Relaxed structures from a DFT study of Er on Si's site in ZrSiO4 (I41/amd)

They can include metastable forms and reference structures, such as a clean host or a free molecule. Learned potentials proposed many of the starting structures, and made any amorphous part.

A periodic cell (ErO64Si15Zr16, charge +3), relaxed in HSE06 with forces of up to 0.50 eV/Å left:
96
Lattice="6.6226 -6.6226 5.988 6.6226 6.6226 5.988 -6.6226 -6.6226 5.988" pbc="T T T"
O -1.201 -1.585 2.612
O 1.196 -1.602 2.631
O 1.418 1.363 3.59
Si -0.011 -1.63 3.729
Zr 3.45 1.513 3.91
O 3.285 -2.949 4.156
O 3.365 -0.534 4.18
O -0.018 -2.878 4.773
O -0.063 -0.46 4.845
Zr 0.003 -4.954 5.244
Si 3.273 -1.743 5.238
O 4.45 -5.144 5.534
O -2.211 -5 5.6
O 2.052 -5.001 5.641
O 4.637 1.61 5.715
O 2.199 1.634 5.786
O -4.828 -4.988 6.138
O 2.065 -1.697 6.316
O 4.491 -1.675 6.309
Si 3.287 -5.02 6.692
Zr -0.01 -1.655 6.722
Zr 6.5 -1.438 6.658
Si -3.3 -5.077 6.77
Si 3.426 1.635 6.8
Zr 6.623 4.828 6.756
O 5.969 -3.946 6.996
O -0.026 -6.18 7.144
O -0.04 -3.744 7.134
O 6.684 0.487 7.127
O 6.658 2.867 7.147
O -3.183 -6.261 7.845
O 3.302 -6.208 7.806
O -3.297 -3.815 7.843
O 3.293 -3.783 7.751
O 3.435 2.861 7.849
O 5.841 -5.166 7.883
O 3.4 0.414 7.857
Er 7.775 -3.907 8.136
Zr -3.293 -8.333 8.22
Zr 3.296 -8.289 8.234
Si 0.008 -4.96 8.206
Zr 3.269 -1.695 8.241
Si 6.656 1.669 8.239
O -1.207 -8.32 8.632
O 7.781 -1.726 8.592
O 5.387 -1.58 8.618
O 1.217 -8.284 8.65
O -1.194 -1.594 8.697
O 1.21 -1.603 8.68
O 5.426 -4.843 9.129
O 1.235 -4.951 9.273
O -1.158 -4.942 9.33
O 5.443 1.641 9.3
O 7.86 1.638 9.294
Si -0.004 -8.274 9.707
Zr 3.282 -4.992 9.682
Si 6.568 -1.621 9.725
Zr 3.379 1.631 9.673
Zr 9.91 1.614 9.675
Si 0.023 -1.593 9.778
O 3.305 -2.877 10.109
O 9.891 -2.916 10.125
O 9.887 -0.491 10.102
O 3.274 -9.549 10.168
O 3.278 -7.103 10.163
O 3.252 -0.427 10.187
O 6.675 -2.936 10.659
O -0.032 -9.454 10.839
O -0.014 -7.03 10.769
O 0.025 -2.85 10.809
O 6.619 -0.443 10.81
O 0.006 -0.412 10.934
Zr -0.122 -11.543 11.047
Si 3.264 -8.331 11.239
Zr 6.776 -5.021 11.23
Zr 0.084 -4.924 11.169
Si 3.303 -1.679 11.219
Si 9.918 -1.701 11.21
O 4.594 -4.977 11.531
O 2.144 -4.969 11.61
O 2.036 -8.401 12.33
O 4.493 -8.31 12.32
O 2.095 -1.683 12.314
O 4.545 -1.711 12.264
O 8.717 -1.682 12.305
O 11.157 -1.678 12.271
Si 3.403 -4.973 12.647
Zr 6.624 -1.659 12.721
O 6.687 -6.188 13.136
O 6.7 -3.747 13.099
O 3.353 -6.198 13.733
O 3.36 -3.782 13.751
Zr 3.42 -8.217 14.223
Si 6.692 -4.952 14.173
O 5.436 -4.955 15.217
O 7.863 -4.943 15.323

A periodic cell (ErO64Si15Zr16, charge +2, net moment 1 μB), relaxed in HSE06 with forces of up to 0.13 eV/Å left:
96
Lattice="6.6226 -6.6226 5.988 6.6226 6.6226 5.988 -6.6226 -6.6226 5.988" pbc="T T T"
O -1.216 -1.678 2.648
O 1.186 -1.596 2.643
Si -0.014 -1.661 3.749
O 1.421 1.317 3.677
Zr 3.43 1.538 3.92
O 3.285 -2.931 4.149
O 3.346 -0.523 4.166
O 0.001 -2.906 4.788
O -0.079 -0.494 4.876
Zr 0.015 -4.96 5.235
Si 3.248 -1.722 5.232
O 4.481 -5.094 5.58
O -2.218 -4.971 5.622
O 2.07 -4.971 5.656
O 4.633 1.616 5.721
O 2.199 1.664 5.829
O -4.82 -5.012 6.117
O 2.044 -1.705 6.32
O 4.454 -1.604 6.29
Zr 6.5 -1.555 6.535
Si 3.308 -4.999 6.711
Si -3.321 -5.055 6.785
O 6.212 -3.573 6.765
Zr -0.019 -1.655 6.76
Si 3.437 1.644 6.819
Zr 6.611 4.843 6.764
O -0.034 -6.155 7.115
O -0.038 -3.733 7.144
O 6.681 0.452 7.125
O 6.66 2.857 7.157
O -3.202 -6.248 7.848
O 3.268 -6.2 7.806
O 3.357 -3.78 7.788
O -3.385 -3.805 7.868
O 3.396 0.426 7.875
O 3.454 2.869 7.863
O 5.929 -5.715 8.08
Zr -3.304 -8.316 8.212
Zr 3.305 -8.281 8.219
Si -0.004 -4.952 8.207
Er 7.63 -4.025 8.158
Zr 3.283 -1.679 8.236
Si 6.661 1.626 8.23
O -1.214 -8.224 8.552
O 1.224 -8.16 8.555
O 7.797 -1.805 8.591
O 5.363 -1.595 8.621
O -1.209 -1.58 8.708
O 1.203 -1.593 8.702
O 5.461 -5.195 9.174
O -1.173 -4.933 9.322
O 1.229 -4.948 9.271
O 5.451 1.62 9.31
O 7.868 1.624 9.297
Si 0.005 -8.164 9.599
Zr 3.261 -4.996 9.694
Si 6.567 -1.656 9.686
Zr 3.372 1.639 9.687
Zr 9.929 1.622 9.69
Si 0.007 -1.555 9.802
O 3.296 -2.881 10.113
O 9.942 -2.91 10.142
O 9.886 -0.477 10.109
O 3.255 -9.536 10.162
O 3.3 -7.097 10.152
O 3.249 -0.426 10.19
O 0.031 -9.399 10.602
O 6.624 -2.992 10.611
O -0.022 -6.982 10.715
O 0.011 -2.831 10.826
O 6.641 -0.479 10.785
O -0.01 -0.387 10.964
Zr -0.112 -11.403 11.113
Si 3.28 -8.319 11.233
Zr 0.072 -4.92 11.194
Si 3.29 -1.68 11.215
Si 9.931 -1.689 11.207
Zr 6.781 -5.048 11.275
O 4.583 -4.98 11.543
O 2.14 -4.97 11.614
O 4.538 -1.706 12.244
O 2.058 -8.341 12.304
O 4.498 -8.332 12.327
O 2.09 -1.684 12.321
O 8.716 -1.707 12.273
O 11.151 -1.653 12.293
Si 3.396 -4.974 12.66
Zr 6.623 -1.648 12.672
O 6.693 -3.728 13.12
O 6.684 -6.172 13.166
O 3.357 -6.196 13.745
O 3.355 -3.777 13.756
Zr 3.374 -8.238 14.221
Si 6.69 -4.93 14.208
O 5.429 -4.928 15.238
O 7.88 -4.93 15.327

A periodic cell (ErO64Si15Zr16, charge +1), relaxed in HSE06 with forces of up to 0.25 eV/Å left:
96
Lattice="6.6226 -6.6226 5.988 6.6226 6.6226 5.988 -6.6226 -6.6226 5.988" pbc="T T T"
O -1.244 -1.681 2.665
O 1.192 -1.471 2.687
Zr 3.696 1.662 3.633
Si -0.039 -1.638 3.743
O 3.272 -2.836 4.146
O 3.385 -0.396 4.152
O 0.001 -2.874 4.794
O -0.045 -0.431 4.845
Zr 0.003 -4.981 5.214
Si 3.31 -1.623 5.226
O -4.545 -4.994 5.645
O 4.491 -4.954 5.627
O 4.475 1.669 5.621
O -2.087 -4.985 5.698
O 2.094 -4.978 5.678
O 1.91 1.337 5.833
O 4.514 -1.652 6.306
O 2.09 -1.633 6.294
Si -3.335 -4.974 6.694
Si 3.33 -4.981 6.745
Zr -0.002 -1.686 6.72
Zr 6.603 -1.728 6.686
Zr 6.588 4.963 6.653
Si 3.347 1.623 6.76
O 6.535 -6.295 6.935
O 6.656 -3.718 6.991
O 0.087 -6.196 7.113
O 0.081 -3.771 7.113
O 6.6 0.42 7.166
O 6.611 2.849 7.166
O 3.367 -6.204 7.804
O -3.492 -6.141 7.843
O -3.442 -3.799 7.833
O 3.367 -3.77 7.818
O 3.309 0.419 7.809
O 3.259 2.853 7.777
Zr -3.335 -8.306 8.234
Zr 3.307 -8.279 8.22
Si 0.209 -4.983 8.168
Zr 3.315 -1.698 8.227
Si 6.584 1.634 8.239
Er 7.235 -5.098 8.377
O 1.207 -8.251 8.617
O -1.237 -8.208 8.618
O -1.23 -1.772 8.602
O 1.214 -1.724 8.612
O 5.392 -1.688 8.646
O 7.836 -1.806 8.7
O -1.027 -4.993 9.233
O 1.352 -4.984 9.287
O 5.36 1.649 9.308
O 7.795 1.639 9.33
O 5.49 -4.985 9.532
Si -0.013 -8.251 9.69
Zr 3.426 -4.982 9.736
Si -0.011 -1.726 9.676
Si 6.588 -1.699 9.739
Zr 3.272 1.636 9.73
Zr 9.891 1.653 9.782
O 3.277 -9.518 10.143
O 10.046 -2.901 10.122
O 3.289 -0.453 10.144
O 9.917 -0.468 10.146
O 3.321 -7.074 10.156
O 3.322 -2.893 10.166
O 8.339 -4.862 10.464
O -0.03 -9.485 10.717
O -0.035 -0.489 10.691
O -0.009 -7.044 10.78
O -0.01 -2.934 10.771
O 6.604 -0.455 10.784
O 6.541 -2.883 10.863
Zr -0.06 -11.605 11.225
Si 3.295 -8.298 11.22
Si 3.293 -1.665 11.225
Si 9.935 -1.693 11.208
Zr 0.071 -4.995 11.263
Zr 6.352 -4.978 11.43
O 2.041 -4.986 11.676
O 4.395 -4.967 11.768
O 2.088 -8.267 12.306
O 4.505 -8.325 12.304
O 2.078 -1.688 12.301
O 8.703 -1.718 12.262
O 11.126 -1.7 12.299
O 4.492 -1.625 12.324
Zr 6.614 -1.652 12.709
Si 3.174 -4.974 12.81
O 6.476 -6.223 13.232
O 6.552 -3.76 13.214
O 3.221 -6.194 13.856
O 3.204 -3.75 13.852
Zr 3.295 -8.261 14.219
Si 6.562 -4.987 14.281
O 5.339 -4.957 15.325
O 7.813 -4.997 15.295

A periodic cell (ErO64Si15Zr16, net moment 1 μB), relaxed in HSE06 with forces of up to 0.24 eV/Å left:
96
Lattice="6.6226 -6.6226 5.988 6.6226 6.6226 5.988 -6.6226 -6.6226 5.988" pbc="T T T"
O -1.249 -1.686 2.68
O 1.177 -1.463 2.664
Si -0.034 -1.644 3.742
Zr 3.56 1.666 3.726
O 3.256 -2.842 4.146
O 3.366 -0.414 4.168
O 0.021 -2.88 4.793
O -0.033 -0.447 4.847
Zr 0.007 -4.982 5.229
Si 3.306 -1.635 5.234
O 4.477 -4.93 5.608
O -4.561 -5.002 5.679
O -2.099 -5 5.692
O 2.087 -4.978 5.683
O 4.493 1.659 5.659
O 1.94 1.487 6.041
O 4.517 -1.664 6.304
O 2.097 -1.632 6.311
Zr 6.581 4.935 6.632
Si -3.331 -4.97 6.719
Si 3.327 -4.979 6.744
Zr -0.001 -1.681 6.714
Zr 6.605 -1.731 6.687
O 6.406 -6.345 6.846
Si 3.366 1.625 6.818
O 6.624 -3.71 6.951
O 0.057 -6.193 7.127
O 0.048 -3.774 7.123
O 6.61 0.414 7.172
O 6.615 2.841 7.17
O 3.368 -6.208 7.796
O -3.497 -6.146 7.848
O -3.378 -3.775 7.821
O 3.365 -3.771 7.821
O 3.411 0.412 7.874
O 3.356 2.853 7.858
Zr -3.338 -8.292 8.239
Zr 3.309 -8.285 8.234
Si 0.139 -4.982 8.198
Zr 3.325 -1.696 8.237
Si 6.599 1.627 8.244
Er 7.144 -5.16 8.281
O 1.205 -8.251 8.618
O -1.244 -8.204 8.626
O -1.225 -1.763 8.598
O 1.223 -1.751 8.602
O 7.84 -1.781 8.696
O 5.4 -1.693 8.652
O -1.094 -4.998 9.257
O 1.314 -4.987 9.294
O 5.395 1.646 9.337
O 7.815 1.638 9.326
O 5.464 -4.995 9.515
Si -0.015 -8.251 9.687
Si -0.002 -1.738 9.661
Si 6.599 -1.693 9.74
Zr 3.434 -4.984 9.753
Zr 3.297 1.635 9.755
Zr 9.894 1.654 9.766
O 8.187 -4.825 10.069
O 10.035 -2.882 10.14
O 3.271 -9.519 10.173
O 3.308 -7.079 10.155
O 3.325 -2.891 10.171
O 3.279 -0.459 10.161
O 9.917 -0.457 10.159
O -0.03 -9.491 10.699
O 0.002 -0.492 10.651
O -0.003 -7.055 10.787
O -0.013 -2.936 10.766
O 6.617 -0.446 10.785
O 6.532 -2.857 10.876
Zr -0.069 -11.611 11.184
Si 3.294 -8.291 11.231
Zr 0.064 -5.005 11.249
Si 3.291 -1.67 11.235
Si 9.925 -1.684 11.221
Zr 6.496 -4.965 11.38
O 2.065 -4.985 11.675
O 4.457 -4.972 11.752
O 2.089 -8.263 12.315
O 4.512 -8.308 12.301
O 2.073 -1.697 12.304
O 8.699 -1.712 12.28
O 11.119 -1.721 12.304
O 4.487 -1.614 12.333
Zr 6.607 -1.652 12.713
Si 3.232 -4.974 12.787
O 6.509 -6.224 13.216
O 6.536 -3.744 13.215
O 3.25 -6.192 13.847
O 3.233 -3.748 13.84
Zr 3.299 -8.273 14.225
Si 6.582 -4.985 14.256
O 5.356 -4.972 15.308
O 7.83 -4.989 15.282

A periodic cell (ErO64Si15Zr16, charge -1), relaxed in HSE06 with forces of up to 0.20 eV/Å left:
96
Lattice="6.6226 -6.6226 5.988 6.6226 6.6226 5.988 -6.6226 -6.6226 5.988" pbc="T T T"
O -1.216 -1.599 2.674
O 1.219 -1.586 2.669
Si 0.003 -1.639 3.736
Zr 3.34 1.653 3.85
O 3.317 -2.864 4.169
O 3.35 -0.442 4.17
O 0.008 -2.876 4.793
O 0.006 -0.461 4.857
Zr 0.004 -4.965 5.238
Si 3.318 -1.651 5.239
O -4.521 -4.966 5.646
O 4.512 -4.969 5.625
O -2.092 -4.964 5.682
O 2.094 -4.959 5.685
O 4.563 1.661 5.701
O 2.117 1.657 5.873
O 2.107 -1.655 6.312
O 4.528 -1.614 6.305
Zr 6.624 -1.62 6.62
Zr 6.625 4.978 6.639
Si -3.323 -4.967 6.743
Si 3.331 -4.967 6.743
Zr 0.004 -1.674 6.709
O 6.604 -6.313 6.816
O 6.596 -3.568 6.76
Si 3.382 1.659 6.824
O 0.004 -6.169 7.125
O 0.003 -3.758 7.13
O 6.625 0.457 7.173
O 6.628 2.882 7.176
O -3.356 -6.18 7.814
O 3.365 -6.186 7.805
O -3.375 -3.751 7.813
O 3.393 -3.751 7.81
O 3.412 0.433 7.878
O 3.406 2.884 7.88
Zr -3.324 -8.26 8.232
Zr 3.332 -8.258 8.232
Si 0.011 -4.965 8.22
Er 6.661 -4.905 8.231
Zr 3.332 -1.668 8.233
Si 6.626 1.669 8.244
O -1.222 -8.179 8.584
O 1.23 -8.176 8.579
O -1.221 -1.734 8.595
O 1.231 -1.736 8.594
O 5.412 -1.711 8.649
O 7.84 -1.726 8.651
O -1.201 -4.963 9.292
O 1.224 -4.962 9.289
O 5.422 1.662 9.338
O 7.832 1.656 9.335
Si 0.006 -8.205 9.637
O 5.266 -5.012 9.666
O 8.014 -5 9.69
Si 0.006 -1.712 9.65
Si 6.625 -1.671 9.72
Zr 3.315 -4.967 9.834
Zr 3.333 1.658 9.761
Zr 9.918 1.657 9.759
O 3.306 -9.489 10.161
O 3.278 -7.064 10.16
O 3.288 -2.868 10.157
O 9.971 -2.869 10.155
O 3.313 -0.442 10.159
O 9.935 -0.445 10.156
O 0.013 -9.471 10.583
O 0.009 -0.46 10.626
O 0.006 -7.023 10.761
O 0.006 -2.896 10.768
O 6.622 -2.871 10.816
O 6.627 -0.44 10.781
Zr -0.006 -11.582 11.113
Si 3.309 -8.274 11.228
Zr 0.008 -4.955 11.227
Si 3.312 -1.657 11.226
Si 9.941 -1.66 11.225
Zr 6.63 -4.98 11.34
O 2.069 -4.963 11.688
O 4.507 -4.95 11.837
O 4.524 -8.279 12.297
O 2.101 -8.243 12.299
O 2.102 -1.677 12.297
O 4.527 -1.661 12.294
O 8.724 -1.665 12.289
O 11.151 -1.684 12.295
Zr 6.626 -1.637 12.689
Si 3.253 -4.961 12.807
O 6.62 -6.204 13.183
O 6.626 -3.724 13.181
O 3.233 -6.189 13.86
O 3.226 -3.737 13.864
Zr 3.301 -8.29 14.221
Si 6.627 -4.963 14.221
O 5.387 -4.966 15.259
O 7.867 -4.971 15.26

A periodic cell (ErO64Si15Zr16, net moment 1 μB), relaxed in HSE06 with forces of up to 0.26 eV/Å left:
96
Lattice="6.6226 -6.6226 5.988 6.6226 6.6226 5.988 -6.6226 -6.6226 5.988" pbc="T T T"
O -1.218 -1.628 2.654
O 1.222 -1.546 2.694
Si -0.017 -1.631 3.74
Zr 3.566 1.633 3.708
O 3.411 -0.44 4.14
O 1.572 1.523 4.074
O 3.3 -2.866 4.159
O -0.002 -2.877 4.787
O -0.076 -0.464 4.875
Zr 0.013 -4.964 5.216
Si 3.308 -1.639 5.221
O 4.483 -5.016 5.596
O 4.493 1.64 5.644
O 2.094 -4.967 5.671
O -4.554 -4.943 5.664
O -2.092 -4.95 5.68
O 1.941 1.804 6.04
O 2.084 -1.612 6.282
O 4.503 -1.601 6.303
Zr 6.588 -1.639 6.621
Si -3.326 -4.976 6.706
Si 3.333 -4.967 6.733
Zr -0.01 -1.671 6.714
Zr 6.61 5.026 6.673
O 6.417 -3.601 6.836
Si 3.373 1.673 6.809
O 6.63 -6.242 6.936
O 0.054 -6.172 7.111
O 0.062 -3.753 7.115
O 6.621 0.457 7.159
O 6.613 2.883 7.159
O -3.379 -6.17 7.809
O 3.369 -6.176 7.809
O -3.483 -3.799 7.833
O 3.375 -3.739 7.785
O 3.363 0.444 7.848
O 3.419 2.888 7.863
Zr -3.319 -8.297 8.224
Zr 3.33 -8.25 8.226
Si 0.145 -4.964 8.187
Zr 3.316 -1.663 8.223
Si 6.604 1.671 8.233
Er 7.146 -4.796 8.268
O -1.221 -8.182 8.587
O 1.229 -8.197 8.59
O 7.808 -1.863 8.644
O -1.237 -1.743 8.613
O 1.212 -1.696 8.607
O 5.38 -1.638 8.654
O -1.087 -4.95 9.245
O 1.32 -4.959 9.282
O 5.401 1.652 9.327
O 7.821 1.662 9.314
O 5.468 -4.955 9.504
Si 0.004 -8.208 9.649
Zr 3.437 -4.962 9.743
Si -0.01 -1.696 9.675
Si 6.594 -1.681 9.719
Zr 3.304 1.664 9.742
Zr 9.901 1.646 9.753
O 3.286 -9.487 10.15
O 3.315 -2.868 10.143
O 10 -2.908 10.143
O 9.884 -0.48 10.123
O 3.329 -7.054 10.159
O 3.277 -0.428 10.161
O 0.008 -9.453 10.64
O -0.025 -0.456 10.686
O -0.006 -7.01 10.756
O 0.002 -2.893 10.774
O 6.589 -2.875 10.825
O 6.651 -0.444 10.768
Zr -0.062 -11.58 11.176
Si 3.296 -8.275 11.224
Zr 0.069 -4.942 11.236
Si 3.299 -1.655 11.219
Si 9.935 -1.688 11.21
Zr 6.499 -4.98 11.37
O 2.069 -4.961 11.664
O 4.461 -4.974 11.74
O 4.494 -8.328 12.319
O 2.079 -8.25 12.293
O 2.093 -1.684 12.302
O 8.724 -1.695 12.285
O 11.145 -1.659 12.282
O 4.516 -1.635 12.29
Zr 6.626 -1.643 12.692
Si 3.237 -4.972 12.775
O 6.538 -6.202 13.204
O 6.513 -3.723 13.206
O 3.237 -6.197 13.829
O 3.254 -3.754 13.835
Zr 3.291 -8.275 14.215
Si 6.585 -4.961 14.246
O 5.361 -4.974 15.3
O 7.835 -4.958 15.269

A periodic cell (ErO64Si15Zr16, charge +3), relaxed in DD-RSH-CAM with forces of up to 0.35 eV/Å left:
96
Lattice="6.6226 -6.6226 5.988 6.6226 6.6226 5.988 -6.6226 -6.6226 5.988" pbc="T T T"
O -1.193 -1.6 2.611
O 1.19 -1.614 2.627
O 1.43 1.382 3.626
Si -0.009 -1.632 3.726
Zr 3.453 1.51 3.922
O 3.288 -2.936 4.155
O 3.37 -0.538 4.184
O -0.013 -2.869 4.774
O -0.055 -0.468 4.841
Zr 0.007 -4.955 5.244
Si 3.281 -1.741 5.24
O 4.438 -5.13 5.529
O -2.232 -5.001 5.602
O 2.054 -5.002 5.641
O 4.633 1.612 5.716
O 2.211 1.632 5.797
O -4.832 -4.983 6.143
O 2.078 -1.695 6.316
O 4.494 -1.677 6.307
Si 3.284 -5.018 6.69
Zr -0.003 -1.659 6.717
Zr 6.502 -1.423 6.655
Si -3.311 -5.077 6.774
Si 3.432 1.636 6.805
Zr 6.621 4.807 6.751
O 5.956 -3.99 7.003
O -0.023 -6.172 7.142
O -0.038 -3.755 7.133
O 6.676 0.492 7.13
O 6.659 2.853 7.145
O 3.281 -3.789 7.747
O -3.197 -6.253 7.848
O 3.305 -6.198 7.803
O -3.306 -3.822 7.845
O 5.832 -5.149 7.872
O 3.41 0.421 7.86
O 3.437 2.855 7.852
Er 7.761 -3.916 8.15
Zr -3.291 -8.328 8.217
Zr 3.299 -8.286 8.23
Si 0.008 -4.961 8.207
Zr 3.271 -1.696 8.239
Si 6.656 1.666 8.241
O -1.197 -8.316 8.633
O 7.769 -1.731 8.598
O 5.394 -1.584 8.617
O 1.209 -8.286 8.651
O -1.187 -1.602 8.691
O 1.207 -1.61 8.679
O 5.423 -4.799 9.124
O -1.152 -4.95 9.329
O 1.23 -4.953 9.272
O 5.452 1.647 9.304
O 7.855 1.638 9.291
Si -0.002 -8.277 9.71
Zr 3.287 -4.989 9.68
Si 6.563 -1.622 9.729
Zr 3.385 1.634 9.667
Zr 9.905 1.62 9.676
Si 0.023 -1.599 9.772
O 3.304 -2.866 10.109
O 9.902 -2.908 10.129
O 9.895 -0.495 10.1
O 3.274 -9.541 10.168
O 3.282 -7.112 10.158
O 3.256 -0.435 10.183
O 6.671 -2.921 10.675
O -0.035 -9.453 10.838
O -0.013 -7.038 10.769
O 0.025 -2.849 10.804
O 6.616 -0.447 10.807
O 0 -0.421 10.921
Zr -0.127 -11.549 11.033
Si 3.266 -8.329 11.238
Zr 6.777 -5.025 11.241
Zr 0.088 -4.927 11.162
Si 3.304 -1.676 11.22
Si 9.92 -1.696 11.209
O 4.583 -4.978 11.535
O 2.147 -4.971 11.608
O 2.045 -8.386 12.328
O 4.487 -8.308 12.321
O 2.098 -1.686 12.309
O 4.535 -1.704 12.269
O 8.726 -1.677 12.302
O 11.152 -1.68 12.269
Si 3.397 -4.971 12.647
Zr 6.628 -1.662 12.717
O 6.687 -6.187 13.134
O 6.7 -3.754 13.101
O 3.354 -6.187 13.735
O 3.357 -3.788 13.75
Zr 3.427 -8.212 14.223
Si 6.692 -4.956 14.168
O 5.444 -4.957 15.213
O 7.855 -4.948 15.316

A periodic cell (ErO64Si15Zr16, charge +2, net moment 1 μB), relaxed in DD-RSH-CAM with forces of up to 0.20 eV/Å left:
96
Lattice="6.6226 -6.6226 5.988 6.6226 6.6226 5.988 -6.6226 -6.6226 5.988" pbc="T T T"
O -1.201 -1.665 2.641
O 1.178 -1.606 2.635
Si -0.01 -1.66 3.745
O 1.42 1.336 3.692
Zr 3.428 1.533 3.923
O 3.285 -2.921 4.148
O 3.343 -0.526 4.167
O 0 -2.899 4.784
O -0.064 -0.502 4.874
Zr 0.023 -4.958 5.236
Si 3.251 -1.72 5.229
O 4.478 -5.083 5.583
O -2.232 -4.972 5.621
O 2.081 -4.974 5.654
O 4.622 1.617 5.718
O 2.208 1.655 5.835
O -4.822 -5.014 6.118
O 2.058 -1.703 6.322
O 4.45 -1.609 6.287
Zr 6.499 -1.556 6.53
Si 3.31 -4.998 6.712
O 6.222 -3.569 6.744
Zr 6.616 4.809 6.749
Si -3.33 -5.056 6.78
Zr -0.013 -1.66 6.754
Si 3.438 1.643 6.822
O -0.029 -6.145 7.109
O -0.035 -3.74 7.143
O 6.671 0.45 7.127
O 6.658 2.84 7.157
O -3.218 -6.241 7.844
O 3.279 -6.192 7.805
O 3.348 -3.787 7.788
O -3.388 -3.815 7.862
O 3.406 0.433 7.876
O 3.455 2.862 7.865
O 5.904 -5.669 8.132
Zr -3.302 -8.313 8.209
Zr 3.308 -8.274 8.218
Si -0.005 -4.954 8.204
Er 7.628 -4.009 8.157
Zr 3.292 -1.683 8.245
Si 6.66 1.619 8.23
O -1.208 -8.216 8.544
O 1.22 -8.162 8.548
O 7.792 -1.8 8.604
O 5.373 -1.608 8.628
O -1.199 -1.588 8.703
O 1.199 -1.598 8.698
O 5.452 -5.158 9.222
O 1.215 -4.951 9.272
O -1.17 -4.94 9.316
O 5.461 1.622 9.313
O 7.861 1.618 9.295
Si 0.005 -8.164 9.587
Zr 3.248 -4.999 9.7
Si 6.568 -1.653 9.694
Zr 3.38 1.638 9.687
Zr 9.924 1.627 9.693
Si 0.009 -1.564 9.796
O 3.293 -2.879 10.118
O 9.949 -2.903 10.143
O 9.903 -0.484 10.11
O 3.264 -9.528 10.16
O 3.3 -7.105 10.151
O 3.251 -0.435 10.185
O 0.022 -9.389 10.589
O 6.631 -2.974 10.628
O -0.021 -6.996 10.711
O 0.012 -2.837 10.816
O 6.639 -0.481 10.788
O -0.011 -0.403 10.955
Zr -0.109 -11.393 11.1
Si 3.281 -8.319 11.231
Zr 0.068 -4.931 11.194
Si 3.292 -1.679 11.212
Si 9.937 -1.689 11.207
Zr 6.778 -5.046 11.28
O 2.14 -4.974 11.617
O 4.565 -4.981 11.559
O 4.528 -1.705 12.245
O 2.065 -8.336 12.299
O 4.493 -8.326 12.326
O 2.098 -1.689 12.315
O 8.728 -1.7 12.27
O 11.149 -1.663 12.293
Si 3.384 -4.976 12.668
Zr 6.625 -1.645 12.671
O 6.692 -3.736 13.119
O 6.681 -6.169 13.165
O 3.351 -6.189 13.752
O 3.346 -3.783 13.76
Zr 3.379 -8.235 14.22
Si 6.687 -4.932 14.204
O 5.435 -4.931 15.235
O 7.873 -4.931 15.319

A periodic cell (ErO64Si15Zr16, charge +1), relaxed in DD-RSH-CAM with forces of up to 0.12 eV/Å left:
96
Lattice="6.6226 -6.6226 5.988 6.6226 6.6226 5.988 -6.6226 -6.6226 5.988" pbc="T T T"
O -1.236 -1.671 2.667
O 1.187 -1.482 2.69
Zr 3.701 1.661 3.64
Si -0.037 -1.638 3.744
O 3.277 -2.831 4.148
O 3.386 -0.406 4.152
O -0.003 -2.866 4.795
O -0.042 -0.438 4.846
Zr 0.006 -4.981 5.211
Si 3.311 -1.625 5.225
O -4.532 -4.99 5.641
O 4.486 -4.961 5.629
O 4.46 1.665 5.624
O -2.095 -4.986 5.696
O 2.104 -4.978 5.676
O 1.911 1.357 5.841
O 4.508 -1.65 6.305
O 2.099 -1.633 6.293
Zr 6.589 4.961 6.645
Si -3.334 -4.974 6.695
Si 3.33 -4.982 6.745
Zr -0.001 -1.687 6.719
Zr 6.602 -1.721 6.677
Si 3.343 1.621 6.766
O 6.56 -6.3 6.913
O 6.655 -3.708 6.963
O 0.082 -6.187 7.113
O 0.079 -3.78 7.112
O 6.598 0.432 7.166
O 6.607 2.841 7.166
O 3.363 -6.196 7.805
O -3.482 -6.134 7.843
O -3.433 -3.807 7.833
O 3.364 -3.778 7.818
O 3.31 0.423 7.811
O 3.264 2.847 7.779
Zr -3.335 -8.313 8.236
Zr 3.311 -8.276 8.22
Si 0.198 -4.983 8.17
Zr 3.318 -1.7 8.226
Si 6.583 1.636 8.241
Er 7.209 -5.082 8.375
O -1.229 -8.207 8.614
O 1.201 -8.249 8.613
O -1.222 -1.772 8.599
O 1.207 -1.727 8.609
O 5.399 -1.69 8.649
O 7.827 -1.804 8.699
O -1.028 -4.99 9.236
O 1.34 -4.984 9.282
O 5.368 1.648 9.309
O 7.788 1.641 9.33
O 5.473 -4.985 9.554
Si -0.013 -8.246 9.684
Zr 3.408 -4.983 9.74
Si -0.012 -1.731 9.671
Si 6.589 -1.699 9.739
Zr 3.276 1.636 9.727
Zr 9.893 1.651 9.782
O 3.281 -9.509 10.144
O 10.043 -2.894 10.123
O 3.289 -0.462 10.147
O 9.917 -0.476 10.145
O 3.317 -7.081 10.157
O 3.32 -2.887 10.165
O 8.346 -4.872 10.479
O -0.03 -9.469 10.712
O -0.034 -0.505 10.688
O -0.008 -7.046 10.775
O -0.01 -2.93 10.768
O 6.605 -0.462 10.785
O 6.548 -2.876 10.862
Zr -0.062 -11.605 11.216
Si 3.295 -8.297 11.22
Si 3.294 -1.669 11.226
Si 9.937 -1.694 11.207
Zr 0.079 -4.995 11.266
Zr 6.347 -4.98 11.44
O 2.042 -4.985 11.683
O 4.39 -4.97 11.773
O 2.095 -8.271 12.305
O 4.497 -8.321 12.304
O 2.087 -1.69 12.301
O 8.714 -1.717 12.262
O 11.123 -1.698 12.296
O 4.486 -1.631 12.323
Zr 6.616 -1.65 12.708
Si 3.175 -4.975 12.81
O 6.481 -6.212 13.235
O 6.548 -3.77 13.217
O 3.218 -6.186 13.857
O 3.206 -3.76 13.854
Zr 3.294 -8.257 14.221
Si 6.563 -4.987 14.286
O 5.346 -4.961 15.328
O 7.807 -4.995 15.298
